Simulation summary

We ran SCAN on AgAlSe2 in I-42d (on the lattice of AgAlS2) and found that its calculated minimum direct energy gap is 2.230 eV. When unstrained AgAlSe2 (chalcopyrite, I-42d) is measured, the band gap is 2.55 eV.
We ran PET-OMat-S (machine-learned potential) on BaCaZn2Ga2 in P-3m1 and found that its Voigt–Reuss–Hill shear modulus is 20.68 GPa, its aggregate Young's modulus Y (VRH) is 52.29 GPa, its elastic tensor component C11 is 80.25 GPa, its elastic tensor component C12 is 23.25 GPa, its elastic tensor component C13 is 17.98 GPa and its elastic tensor component C33 is 58.49 GPa.
When BaLaCuS2Se in Cmcm is calculated with DFT-HSE06, the cell volume per atom is 26.8 Å3/atom.
When In2B3P4As in R3m is calculated with vdW-DF-C09 (remark: doubtful: it includes the strain energy of another functional's geometry), the formation energy from the elements is 0.12 eV atom⁻¹.
We ran MS2 on AcAgOS in P4/nmm (on the lattice of AcAgOSe) and found that its calculated minimum direct energy gap is 1.325 eV.
We ran r2SCAN+rVV10 on FeGa in Cmcm (remark: not the ground state) and found that its net spin moment is 1.16 μ_B/atom.
When ordered Mg0.5Zn0.5S in Pmn2_1 is calculated with DFT-HSE06, the calculated band gap is 3.77 eV.
When Ca4HfGe3O12 in P-1 is calculated with G0W0+BSE, the RI at 589 nm (incl. excitons) is 1.947.
We ran DFT-r2SCAN on TiZn2 in P-62m and found that its cell volume per atom is 14.8 Å3/atom. In experiments on TiZn2 (P63/mmc), the volume is 15.19 Å³/atom (diffraction).
We ran DFT-PBEsol on CsCl-type ScIr and found that its longitudinal wave speed c_L in a polycrystal is 4.550 km s⁻¹, its v_t (polycrystal) is 2.032 km s⁻¹ and its Debye temperature from elastic constants is 269.5 K.
When YScIn2N4 in C2/m is calculated with DFT-PBEsol, the calculated minimum direct energy gap is 1.977 eV.
We ran DFT-r2SCAN on ordered Ba0.5Sr0.5PtGaSn2 in Amm2 and found that its mean separation ⟨d⟩ between strontium and its 17 closest neighbors is 3.623 Å.
When Ca3Sc4O9 in R3 is calculated with rigid-ion Morse (force field), the elastic tensor component C44 is 39.90 GPa, the isotropic Poisson ratio (VRH) is 0.325, the longitudinal wave speed c_L in a polycrystal is 8.030 km s⁻¹, the v_t (polycrystal) is 4.090 km s⁻¹ and the Debye temperature from elastic constants is 579.9 K.
When Ta2V2CN3 in P3m1 is calculated with MACE-MPA-0 (machine-learned potential) (remark: without LO-TO splitting), the maximum zone-center phonon frequency (no LO-TO splitting) is 509 1/cm.
When B19 VPt is calculated with DFT-r2SCAN, the cell volume per atom is 14.0 Å3/atom. In the lab, VPt (P4/mmm) shows a volume of 14.08 Å³/atom (diffraction).
We ran DFT-PBEsol on TiTa2Sb in P4_2/mmc and found that its lowest q = 0 optical phonon frequency ν_opt (minus sign if imaginary) is 72.35 1/cm.